Calculated properties

Na2ZnSn2S6 (space group Fdd2) / PBE / V/N: 26.6 A^3/atom [observed: volume = 25.28 Å³/atom (293 K, diffraction)]